{"compound": "MnPS₄", "space_group": "C2/m", "method": "r2SCAN+rVV10", "volume dependence of the magnetic moment, ∂ln m/∂ln V": 0.42, "bulk modulus B [GPa]": 29.1}
{"compound": "La₄NiFe₃O₁₂", "space_group": "P1̄", "method": "r2SCAN+U", "volume dependence of the magnetic moment, ∂ln m/∂ln V": 0.14, "bulk modulus B [GPa]": 165}
{"compound": "Y₂FeCo₂", "space_group": "Immm", "method": "r2SCAN meta-GGA", "volume dependence of the magnetic moment, ∂ln m/∂ln V": 0.94, "bulk modulus B [GPa]": 92.4}
{"compound": "NiPd₅Te", "space_group": "P4/mmm", "method": "r2SCAN meta-GGA", "volume dependence of the magnetic moment, ∂ln m/∂ln V": 0.76, "bulk modulus B [GPa]": 147}
{"compound": "Co₂Pd", "space_group": "Fd3̄m", "method": "r2SCAN meta-GGA", "volume dependence of the magnetic moment, ∂ln m/∂ln V": 0.42, "bulk modulus B [GPa]": 195}
{"compound": "Ca₆In₂O", "space_group": "Fm3̄m", "method": "r2SCAN meta-GGA", "volume dependence of the magnetic moment, ∂ln m/∂ln V": 0.72, "bulk modulus B [GPa]": 36.8}
{"compound": "La₅Co₂Ga", "space_group": "I4/mcm", "method": "r2SCAN meta-GGA", "volume dependence of the magnetic moment, ∂ln m/∂ln V": 2.48, "bulk modulus B [GPa]": 41.9}
{"compound": "Mn₃FeAsP₃", "space_group": "Pm", "method": "r2SCAN meta-GGA", "volume dependence of the magnetic moment, ∂ln m/∂ln V": 2.07, "bulk modulus B [GPa]": 91.3}
{"compound": "BaFe₂Al₉", "space_group": "P6/mmm", "observed": "bulk modulus 75 GPa (295 K, synchrotron powder XRD to 7 GPa)", "method": "r2SCAN meta-GGA", "volume dependence of the magnetic moment, ∂ln m/∂ln V": 2.74, "bulk modulus B [GPa]": 79.0}
{"compound": "SmYbSe₃", "space_group": "Cmcm", "method": "r2SCAN+rVV10", "remark": "4f moments left out", "volume dependence of the magnetic moment, ∂ln m/∂ln V": -0.47, "bulk modulus B [GPa]": 66.9}
{"compound": "WCrRhIr", "space_group": "Pmmm", "method": "r2SCAN meta-GGA", "volume dependence of the magnetic moment, ∂ln m/∂ln V": 2.96, "bulk modulus B [GPa]": 282}
{"compound": "LaMnGa₆", "space_group": "P4/mmm", "method": "r2SCAN meta-GGA", "volume dependence of the magnetic moment, ∂ln m/∂ln V": 1.20, "bulk modulus B [GPa]": 74.4}